DFT results

formula  space group  observed  theory  formation energy [eV/atom]
tetragonal BaC2  I4/mmm  formation enthalpy -17.7 kcal/mol (298 K)  r2SCAN meta-GGA  -0.08
cubic Nb3Sn  -  NbSn0.3333 (alloy, Pm-3n): formation enthalpy -21.59 kJ/mol (298 K, Knudsen effusion mass spectrometry at high temperature)  PBE+D3  -0.20